Calculated properties

At the DFT-r2SCAN level, Zn2GaO2N (P6_3mc) shows a calculated electronic band gap of 1.5 eV.

At the DFT-HSE06 level, AlSiCN (Pmn2_1) shows a calculated electronic band gap of 4.0 eV.

At the evGW0 level, MgZn2Se3 (Cc) shows a calculated electronic band gap of 3.4 eV.

According to DFT-HSE06, K3Tl(TeO3)2 (P3) has a calculated electronic band gap of 3.9 eV.

At the HSEsol level, Cd23Be6GeSe30 (P1) shows a calculated electronic band gap of 1.2 eV.

At the DFT-r2SCAN level, SrAu2Se2 (I4_1/amd) shows a calculated electronic band gap of 1.9 eV.

At the DFT-r2SCAN level, Co6Al5Ge (Cmmm) shows a calculated electronic band gap of 0.0 eV.

According to DFT-r2SCAN, EuRuIn5 (P4/mmm) has a calculated electronic band gap of 0.0 eV.

At the DFT-HSE06 level, Li2Cd2W2O9 (P-3c1) shows a calculated electronic band gap of 3.9 eV.

According to DFT-HSE06, SnSiO3 (R-3) has a calculated electronic band gap of 2.3 eV.

At the DFT-HSE06 level, ZnTeF6 (R-3) shows a calculated electronic band gap of 5.0 eV.

At the r2SCANh level, K2AgAs (Cmcm) shows a calculated electronic band gap of 1.9 eV.

At the r2SCAN+rVV10 level, Ti2Se (P4/nmm) (no spin) shows a calculated electronic band gap of 0.0 eV.

According to DFT-HSE06, KAg11V12F72 (C2/m) has a calculated electronic band gap of 2.3 eV.

Experimentally, Cs2AgBiCl6 (Fm-3m) has a band gap of 2.8 eV (indirect). At the r2SCAN+rVV10 level, elpasolite cesium silver bismuth chloride shows a calculated electronic band gap of 2.1 eV.

According to DFT-HSE06, Ba2SrWO6 (C2/m) has a calculated electronic band gap of 4.3 eV.

At the DFT-r2SCAN level, Fe14GaGe (P4/mmm) shows a calculated electronic band gap of 0.0 eV.

According to DFT-r2SCAN, SmMgAu (P-62m) (remark: 4f levels left out) has a calculated electronic band gap of 0.0 eV.

In experiments on CsHgBr3 (trigonal noncentrosymmetric, P32), the band gap is 3.0 eV (powder, UV-vis diffuse reflectance). According to r2SCAN+rVV10, CsHgBr3 (C2/c) has a calculated electronic band gap of 1.5 eV.

According to r2SCAN+rVV10, Th2OsI (R-3m) has a calculated electronic band gap of 0.0 eV.

At the DFT-HSE06 level, Mg15PdHf8O32 (P1) shows a calculated electronic band gap of 3.3 eV.

At the DFT-PBEsol level, Hf3Nb2Al3 (P6_3/mcm) shows a calculated electronic band gap of 0.0 eV.

According to GW (G0W0@HSE06), BeZnGe2As4 (I-42m) (start: HSE06) has a calculated electronic band gap of 0.7 eV.

According to DD-r2SCANH with spin-orbit coupling, double perovskite Ba2MgUO6 has a calculated electronic band gap of 4.6 eV.